First-principles data

orthorhombic VCo<sub>6</sub>Zn<sub>5</sub> in Cmmm
functional: r2SCAN
volume per atom: 12 Å3/atom

Ba(ClO4)2 in Fddd
functional: r2SCAN
volume per atom: 14 Å3/atom
expt.: volume = 13.84 Å³/atom (298 K, diffraction)

orthorhombic Sc<sub>7</sub>Zr<sub>2</sub> in Cmcm
functional: r2SCAN
volume per atom: 24 Å3/atom

monoclinic Ti<sub>3</sub>CS<sub>3</sub> in P2<sub>1</sub>/m
functional: r2SCAN
volume per atom: 15 Å3/atom

Cs3TlNp3Se8 in R-3m
functional: r²SCAN+rVV10
volume per atom: 35 Å3/atom

tetragonal SbICl<sub>8</sub> in P4<sub>1</sub>
functional: r²SCAN+rVV10
volume per atom: 29 Å3/atom
expt.: volume = 29.48 Å³/atom (diffraction)

YMnCoC2 in I-4m2
functional: r2SCAN
volume per atom: 11 Å3/atom

Mg6Au5Zn in Immm
functional: r2SCAN
volume per atom: 17 Å3/atom

orthorhombic Cs<sub>3</sub>CrF<sub>7</sub> in Pbam
functional: r²SCAN+U
volume per atom: 20 Å3/atom
expt.: Cs3CrF7 (P4/mbm): volume = 19.99 Å³/atom (diffraction)

KGeNbO5 in C2/c
functional: r2SCAN
volume per atom: 14 Å3/atom

orthorhombic FeAl<sub>2</sub> in Pnma
functional: r2SCAN
volume per atom: 13 Å3/atom

cubic Sc<sub>2</sub>NiAg in Fm-3m
functional: r2SCAN
volume per atom: 18 Å3/atom

TiV2PtN in P4/mmm
functional: r2SCAN
volume per atom: 13 Å3/atom

monoclinic Cs<sub>2</sub>NaCrO<sub>4</sub> in P2<sub>1</sub>
functional: r²SCAN+U
volume per atom: 19 Å3/atom

monoclinic K<sub>2</sub>Sr<sub>2</sub>NpO<sub>6</sub> in C2/m
functional: r2SCAN
volume per atom: 19 Å3/atom

monoclinic C<sub>11</sub>H<sub>9</sub>N<sub>3</sub>O<sub>4</sub> in P2<sub>1</sub>/m
functional: r²SCAN+rVV10
volume per atom: 9 Å3/atom